Simulation summary

Task: estimate the PBE result for Lu₂Ru₂GeSi (No. 31).
Answer: V/N 17.7 Å3/atom

Q: What does GFN1-xTB (tight binding) give for beta-Ga2O3 (C2/m) (+3% biaxial strain in the (100) plane)?
A: The V/N is 11.4 Å3/atom.
Experimentally, unstrained Ga2O3 (C2/m) has a volume of 10.44 Å³/atom (273 K, diffraction).

Q: What does PBEsol give for In4Sb3N (P-43m)?
A: The V/N is 28.8 Å3/atom.

Task: estimate the vdW-DF2 result for ordered Hg₀.₅Zn₀.₅Te (No. 186).
Answer: V/N 37.4 Å3/atom